{"compound": "alpha-lithium aluminium oxide", "system": "+1% biaxial strain in the (0001) plane", "method": "DFT-PBE", "V/N [Å3/atom]": 8, "experiment": "unstrained LiAlO2 (P41212): volume = 10.52 Å³/atom (diffraction)"}
{"compound": "RbLuAsI", "space_group": "R3m", "method": "DFT-PBEsol", "ΔHf [eV/atom]": -1.2}
{"compound": "MgZnO2", "space_group": "C2/m", "system": "at 7.5 GPa", "method": "SevenNet-0 (machine-learned potential)", "V/N [Å3/atom]": 9}
{"compound": "hexagonal Fe4Zr3Sb2", "space_group": "#189", "system": "at 4.5 GPa", "method": "PET-OMAD-S (machine-learned potential)", "V/N [Å3/atom]": 16}